Q: What does r²SCAN+rVV10 give for scandium bismuthide (ScBi) [P6_3/mmc]?
A: The bulk modulus is 65 GPa.

Task: estimate the DFT-r2SCAN result for Zr6Hf3N [Cmc2_1].
Answer: bulk modulus 111 GPa

Q: What does DFT-r2SCAN give for CsCl-type ZnAu?
A: The bulk modulus is 137 GPa.
Experiment gives it a bulk modulus of 138.4 GPa (single crystal, from measured elastic constants).

Task: estimate the DFT-r2SCAN result for ScNi2Si [P63/mmc].
Answer: bulk modulus 150 GPa

Task: estimate the r²SCAN+U result for Cr2PO4Br [P2_1/c].
Answer: bulk modulus 69 GPa

Q: What does DFT-r2SCAN give for Gd4B4O11F2 [C2/c]?
A: The bulk modulus is 154 GPa.

Q: What does DFT-r2SCAN give for CaAg4P2 [R-3m]?
A: The bulk modulus is 76 GPa.

Task: estimate the DFT-r2SCAN result for MgLa4Ca [P4/mmm].
Answer: bulk modulus 23 GPa

Q: What does DFT-r2SCAN give for RhPtCuAl [F-43m]?
A: The bulk modulus is 217 GPa.

Task: estimate the DFT-r2SCAN result for Pd6Mg5Sc [P2/m].
Answer: bulk modulus 105 GPa

Q: What does DFT-r2SCAN give for Sn3InSc2 [I4_1/amd]?
A: The bulk modulus is 70 GPa.

Q: What does r²SCAN+U give for Fe2SrBaO6 [P4/mmm]?
A: The bulk modulus is 157 GPa.

Task: estimate the DFT-r2SCAN result for Mg2ZrO4 [C2/m].
Answer: bulk modulus 140 GPa

Task: estimate the DFT-r2SCAN result for Tl6TeO6 [R-3].
Answer: bulk modulus 33 GPa

Q: What does r²SCAN+rVV10 give for TlSe-type thallium monosulfide?
A: The bulk modulus is 34 GPa.
Measurements on it find a bulk modulus of 29 GPa (TlSe type (TlS I), polycrystal, 298 K, high-pressure X-ray diffraction).

Task: estimate the r²SCAN+rVV10 result for Ba3Te2 [R-3m].
Answer: bulk modulus 21 GPa

Q: What does DFT-r2SCAN give for Sc3ZrTi [Amm2]?
A: The bulk modulus is 67 GPa.

Task: estimate the DFT-r2SCAN result for Nb2TiTe4 [C2/m].
Answer: bulk modulus 68 GPa

Task: estimate the DFT-r2SCAN result for Cu2Ca2SrSi2 [R-3m].
Answer: bulk modulus 34 GPa

Q: What does DFT-r2SCAN give for Sc5As2P2 [Cmce]?
A: The bulk modulus is 92 GPa.

Task: estimate the DFT-r2SCAN result for Pd2CaF11 [I4/mcm].
Answer: bulk modulus 59 GPa

Task: estimate the DFT-r2SCAN result for Bi2Zr6Te [Amm2].
Answer: bulk modulus 108 GPa

Task: estimate the DFT-r2SCAN result for ZnV2Ti2 [I4/mmm].
Answer: bulk modulus 110 GPa

Q: What does DFT-r2SCAN give for AlAgLa4 [P2_1/m]?
A: The bulk modulus is 39 GPa.